Calculations on TaTiCN (R3m) with DFT (PBEsol) yield a volume of 10.2 Å³/atom.
Calculations on a free-standing 2D crystal of WV₂S₆ with MACE-MPA-0 (machine-learned potential) yield a formation energy of -0.87 eV/atom.
With GLLB-SC, we obtain for HfSnO4 (P-3m1) (+2% biaxial strain in the (0001) plane) a calculated smallest direct gap of 4.012 eV.
With EAM (force field), we obtain for L12 Ni₃Au a longitudinal speed of sound in a polycrystal of 4.116 km/s, a transverse speed of sound in a polycrystal of 1.992 km/s and an elastic Debye temperature of 288.2 K.
Calculations on AlGaP₂ (#156) (ε_biax = +2% in the (0001) plane, all other strains zero) with DFT (PBE) yield a mean electron effective mass of 0.14 m_e.
Calculations on 1T-TiTe2 (P-3m1) with r2SCAN+D3(BJ) yield a volume of 27.0 Å³/atom. As measured, it has a volume of 26.76 Å³/atom (diffraction).
With DFT (r2SCAN), we obtain for delafossite CuTaN₂ (ε_biax = +2.4% in the (0001) plane, all other strains zero) a calculated smallest direct gap of 1.112 eV.
Calculations on ZrNbCN (P4mm) (+1.5% uniaxial strain along [001]) with PW91 yield a density of states within about 0.4 eV of the Fermi level of 0.391 states/eV per atom.
With rigid-ion Morse (force field), we obtain for MgZnO2 (Cm) (+1.5% uniaxial strain along [010]) an energy relative to the unstrained cell of 0.689 meV/atom and a uniaxial stress, positive in tension of 1.209 GPa.
Calculations on Zn₃S₂Se (#186) with HSEsol yield a calculated smallest direct gap of 2.652 eV.
Calculations on Li₂Fe₃TeO₈ (#186) (pressurized to 1.5 GPa) with DFT (PBE) yield a volume of 10.7 Å³/atom.
With HSE06@PBE, we obtain for CdZn₃SeTe₃ (#156) (pressurized to 4.5 GPa) a calculated smallest direct gap of 1.089 eV.
Calculations on In₂AlSbAs₂ (#156) (-1.6% (0001) biaxial strain) with PET-OMat-S+D3(BJ) (machine-learned potential) (remark: without LO-TO splitting) yield a highest zone-center phonon frequency of 346 cm-1.
Calculations on GaBP2 (P-4m2) (at 20 GPa) with DFT (PBEsol) yield a change in volume of -12.26 %.
Calculations on L10 ZnPd with DFT (PBE) yield a resistivity times mean free path, ρλ (in the basal plane) of 15.34 10⁻¹⁶ Ω m² and a resistivity times mean free path, ρλ (along c) of 7.575 10⁻¹⁶ Ω m².
With DFT (r2SCAN), we obtain for CsRbAg₂F₆ (#123) (P4/mmm configuration, 33% heteroatomic pairs) (remark: doubtful: the cells may differ in a second way, such as a distortion that only some of them made, so their differences needn't come from the stated change) a density of 5.407 g/cm³ and a mean distance to the nearest neighbour of 2.363 Å.